Simulation summary

Compound; Symmetry; Case; Theory; Calculated direct band gap [eV]; experimental value
H2 O1; P4_2nm; +3.6% [001] uniaxial strain, lateral dimensions fixed; GW (G0W0 from PBE); 8.943; unstrained H2 O1 (ice, P63/mmc): optical gap 7.4 eV (ultraviolet absorption edge)
Hf1 O4 Sn1; Cmmm; -; HSE06 hybrid DFT; 4.288; -
Ge1 N2 O1 Si1; P2_1; -; HSE06@PBE; 5.416; -
Al2 Ba1 Ca3 Nb2 O12; I4mm; -; DFT (PBEsol); 1.024; -
Ge1 Hf1; F-43m; -; HSE06@PBE; 0.625; -
Cd1 Ge1 O6 Si1 Zn1; R3; uniaxial strain ∥ [0001]: +1%; DFT (PBEsol); 2.585; -
Al1 Ga2 N3; P3m1; P3m1 configuration, 33% heteroatomic pairs; r2SCAN meta-GGA; 2.920; Al1 Ga2 N3 (alloy, P63mc): band gap 4.09 eV (film, photoluminescence peak)
InAlAsSb; Pmm2; +2.4% uniaxial strain along [001]; GW (G0W0 from PBE); 0.516; -
Hf1 O6 Si2; C222; +3% shear deformation between [001] and [100]; DFT (PBE); 5.167; -
O4 Si1 Zr1; P2_1/c; -; PBE0+D3(BJ); 5.163; -
Al1 Ga3 N4; Cm; biaxially strained by +2% in the (001) plane; PBE0@PBE; 3.670; Al1 Ga3 N4 (alloy, P63mc): band gap 3.95 eV (film, 106 nm, 300 K, spectroscopic ellipsometry)
Ge1 O8 Si3; P2/m; -; GLLB-SC; 5.946; -
AlTaO4; Cmc21; +1.5% uniaxial strain along [001]; DFT (PBE); 3.590; -
3C-SiC; F-43m; +1.5% [110] uniaxial strain, lateral dimensions fixed; HSE06 hybrid DFT; 5.597; unstrained SiC (cubic, F-43m): smallest direct gap 6.0 eV (300 K)
Sr3MgNb2O9; P-3m1; -; DFT (PBE); 3.016; -
Ga1 In1 La2 N8 Sc4; Cmmm; -; HSE06 hybrid DFT; 1.012; -
Ga4 S1 Se3; P3m1; (0001) biaxial strain, ε_∥ = +2%, ε_⊥ = 0; r²SCAN+D3(BJ); 0.978; -
cubic perovskite LaAlO3; -; uniaxial strain ∥ [111]: -1.6%; SCAN; 4.019; unstrained LaAlO3 (perovskite, R-3c): band gap 5.6 eV
BiGa2AlN4; Pm; -; HSEsol; 1.526; -
wurtzite InN; -; +2.4% [0001] uniaxial strain, lateral dimensions fixed; mBJ; 0.717; unstrained InN (P63mc): band gap 0.7 eV (photoluminescence)
C1 Na1 O3 Rb1; P3m1; -1.5% [0001] uniaxial strain, lateral dimensions fixed; WC; 3.176; -
K3 Nb2 O9 Ta1; Cm; biaxially strained by +1% in the (100) plane; HSE06@PBE; 4.391; -
O4 Ta1 Y1; P-4m2; external pressure of 4.5 GPa; WC; 2.775; O4 Ta1 Y1 (C2/c) at ambient pressure: band gap 5.0 eV (transmittance)
HfSSe; P-3m1; -; PBE0@PBE; 3.170; -